Calculated properties

Compound; Space group; Case; Method; Remark; Result; experimental value
KNaMg2Bi2; No. 99; -; LDA; -; volume 29.7 Å³ per atom; -
Zr3GeO8; No. 215; -; MACE-MPA-0 (machine-learned potential); -; volume 11.2 Å³ per atom; Zr3GeO8 (I-42m): volume 10.91 Å³/atom (diffraction)
Al3As2Sb; No. 36; -; PET-OMAD-S (machine-learned potential); -; volume 24.8 Å³ per atom; -
In4Al2AsSb5; No. 156; biaxial ε∥ = +1%, (0001) plane; PBEsol; -; "energy relative to the unstrained cell 1.930 meV/atom; mean in-plane stress, positive in tension 0.963 GPa"; -
Ti2C; Pbcn; -; rMS-RPBEl; doubtful: it includes the strain energy of another functional's geometry; formation energy -0.65 eV per atom; -
YAlSi2O7; C2; -; MACE-MPA-0 (machine-learned potential); -; lowest optical phonon at the zone centre (negative if imaginary) 110.5 cm⁻¹; -
alpha-germanium(II) telluride; No. 160; under biaxial strain of -2.4% in the (10-10) plane, other dimensions fixed; mBEEF; -; "energy relative to the unstrained cell 9.931 meV/atom; mean in-plane stress, positive in tension -2.419 GPa"; -
W3VN4; No. 156; -; PET-OMat-S (machine-learned potential); -; "shear modulus (Hill average) 56.06 GPa; Young's modulus (Hill average) 157.7 GPa; elastic constant C11 336.3 GPa; elastic constant C12 210.7 GPa; elastic constant C13 235.1 GPa; elastic constant C33 576.1 GPa"; -
YMoN3; No. 40; -; PBEsol; -; volume 14.3 Å³ per atom; -
Hf2Ta2CN3; No. 156; -; PBEsol; -; formation energy -1.34 eV per atom; -
O (oxygen); No. 67; -; rVV10; "doubtful: it relaxed to a cell whose proportions differ from the given one's by over 8%; without LO-TO splitting"; highest zone-center phonon frequency 1490 cm⁻¹; -
Ir5Pt; No. 65; biaxial ε∥ = -1%, (001) plane; HSE06; -; lowest optical phonon at the zone centre (negative if imaginary) 116.1 cm⁻¹; -
ZnSiN2; I-42d; +2% biaxial strain in the (110) plane, other dimensions held; HISS; -; lowest optical phonon at the zone centre (negative if imaginary) 186.4 cm⁻¹; -
Ga2Al2BN5; R3m; -; r²SCAN+rVV10; -; volume 9.9 Å³ per atom; -
Tl2GeClBr3; No. 71; -; PBEsol; -; volume 31.8 Å³ per atom; -
Na2BrCl; No. 129; 2/2 SL; LDA; -; calculated band gap 4.15 eV; -
Sc2Co3Ir3B4; No. 65; -; WC; -; density of states within about 0.4 eV of the Fermi level 0.516 states/eV per atom; -
B2NP; No. 31; P = 3 GPa; PET-OMat-S (machine-learned potential); -; volume 8.5 Å³ per atom; -
MoPd2; No. 139; constrained to the TaPd2 lattice; optB86b-vdW; -; "density of states within about 0.2 eV of the Fermi level 0.985 states/eV per atom; mean Fermi velocity 1.922 10⁵ m/s"; -
YB; No. 63; -; r²SCAN+SOC; -; "density of states within about 0.2 eV of the Fermi level 0.613 states/eV per atom; mean Fermi velocity 4.380 10⁵ m/s"; -
TaTiNb4Si4; No. 83; -; PET-OMat-S (machine-learned potential); -; volume 15.9 Å³ per atom; -
TiMoSi2C4; No. 156; P = 12 GPa; HSE06; -; lowest optical phonon at the zone centre (negative if imaginary) 104.6 cm⁻¹; -
BiSbSSe2; No. 8; -; rVV10; -; volume 28.1 Å³ per atom; -
wurtzite InP; P63mc; +1.5% shear strain between [11-20] and [0001]; PBEsol; without LO-TO splitting; highest zone-center phonon frequency 329 cm⁻¹; unstrained InP (zinc blende, F-43m): highest zone-centre phonon 305 cm⁻¹ (single crystal, 300 K, Raman scattering)